Computed values

Formula & Space group & System & experiment & Method & Result \\
\hline
GaAl$_2$P$_2$As(0 1 0) surface & Imm2 & 5.9 Å thick & - & DFT-LDA & CBM depth below vacuum 5.3 eV \\
ScSbSe2Te & R3m & sheet, 1 layer & - & HSEsol & calculated band gap 1.6 eV \\
NiO & R-3m & Cu substituting for Ni, 1 in 14 & - & GGA-PBE & substitutional energy 0.5 eV \\
orthorhombic tridymite (SiO$_2$) & C222$_1$ & - & SiO2 (P42/mnm): optical gap = 8.75 eV (single crystal, 290 K, optical absorption threshold) & GLLB-SC & calculated min. direct gap 9.881 eV \\